formula	symmetry	case	theory	calculated electronic band gap [eV]	experimental value
tetragonal HfZrSiGeO$_8$	I-4, tetragonal	+1.12% shear strain between [110] and [001]	PBE0@PBE	6.87	-
Ge2SiN4	P21/m	+2% uniaxial strain along [100]	HSE06@PBE	4.16	-
4H-Si	-	-	DFT-LDA	0.51	Si (phase not stated): band gap 1.12 eV (near room temperature)
W3MoO12	P4	-	HSE06@PBE	2.35	-
vacancy-ordered double perovskite Cs$_2$SnCl$_6$	-	on the lattice of Tl2SnCl6	DFT (PBEsol)	2.33	unstrained Cs2SnCl6 (Fm-3m): optical gap 4.39 eV (powder, UV-vis absorption edge)
MgZn2O3	P-3m1	-	HSEsol	3.38	MgZn2O3 (alloy, P63mc): band gap 3.99 eV (film, optical transmission)
tetragonal Fe$_2$Co$_3$Ag$_3$	P4mm, tetragonal	+1.5% uniaxial strain along [001], other dimensions held	DFT-LDA	0.00	-
trigonal CsRbSnF$_6$	P3m1, trigonal	-1% biaxial strain in the (10-10) plane	PBE0@PBE	8.63	-
phenacite-type Ge$_3$N$_4$	-	+1% biaxial strain in the (0001) plane, other dimensions held	HSE06@PBE	3.32	-
monoclinic ordered Zr$_{0.5}$Ti$_{0.5}$N	Cm, monoclinic	-	DFT-LDA	0.00	-
B2 CoAl	Pm-3m	+2.25% uniaxial strain along [001]	PW91	0.00	unstrained CoAl (Pm-3m): band gap 0 eV (metallic, no gap)
trigonal SnSSe	P-3m1, trigonal	+0.5% biaxial strain in the (0001) plane	r2SCAN+rVV10	0.96	SnSSe (alloy, P-3m1): band gap 1.59 eV (nanostructure, diffuse reflectance)